First-principles data

HSE06+D3 run on Se₂S (P2₁), P = 8 GPa finished: calculated lowest direct bandgap = 1.974 eV, directional harmonic mean hole mass ⟨1/mh*⟩⁻¹ = 0.657 m_e
HSE06+BSE run on boron monosulfide (BS) (Fmm2), cell parameters taken from BSe finished: binding energy of the lowest Q = 0 exciton = 0.427 eV, energy of the first bright exciton = 3.097 eV, absorption edge at α = 10 μm⁻¹ = 2.963 eV, R(589 nm) = 20.17 %, n at 589 nm = 2.631
DFT (PBEsol) run on Al₂Co₄MnCr (P4/mmm) finished: mass per unit volume = 7.375 g/cc, ⟨dNN⟩ = 2.434 angstrom, a-axis lattice constant = 3.971 angstrom, cell parameter along the c axis = 5.662 angstrom, average Co-site bond length (8 nearest neighbors) = 2.439 angstrom
r2SCAN meta-GGA run on URhAl (P-62m) finished: cell volume per atom = 18.7 Å³/atom; vs experimental value: volume 18.79 Å³/atom (diffraction)
DFT-LDA run on Pb3Zn2SeTe4 (R3m) finished: DOS within ~0.2 eV of EF = 0.091 states/eV per atom
r2SCAN meta-GGA run on CuNa₅O₂Te (P4/mmm) (remark: doubtful: the cell may not be fully relaxed) finished: calculated band gap Eg = 1.87 eV
MACE-MPA-0 (machine-learned potential) run on In6AlP3As4 (R3m) finished: cell volume per atom = 21.7 Å³/atom
DFT (PBEsol) run on L10 PtCo (P4/mmm), (001) plane strained biaxially by +3% finished: perpendicular strain ε⊥ along the (001) normal = -3.413 %
r²SCAN+rVV10 run on Sr2CoGe (R3m), +2% uniaxial strain along [0001] finished: cell volume per atom = 30.8 Å³/atom
HSE06 hybrid DFT run on AgCoW₂Nb₄ (R3̄m) finished: net magnetic moment μ = 0.19 μ_B/atom
rVV10 run on BaZn2 (Imma) finished: DOS within ~0.4 eV of EF = 0.689 states/eV per atom
DFT-LDA run on Ni3ZnAl2 (P4/mmm) finished: DOS within ~0.2 eV of EF = 0.452 states/eV per atom
HSEsol run on Ru3GaGe2 (P63/mmc) finished: DOS within ~0.4 eV of EF = 0.695 states/eV per atom
SevenNet-0 (machine-learned potential) run on La2AsN (P4/mmm) finished: cell volume per atom = 24.5 Å³/atom
DFT (PBEsol) run on ordered Mg₀.₂Hg₀.₈S (P3m1), uniaxial strain ε = -3% along [11̄00] finished: ΔE vs. the undeformed cell = 3.014 meV per atom, axial stress under uniaxial loading (tensile positive) = -1.252 GPa
DFT (PBEsol) run on gallium(III) sulfide (Ga₂S₃) (I4₁md), uniaxial strain ε = -2% along [001] finished: cell volume per atom = 24.0 Å³/atom; vs experimental value: unstrained Ga2S3 (Cc): volume 21.34 Å³/atom (294 K, diffraction)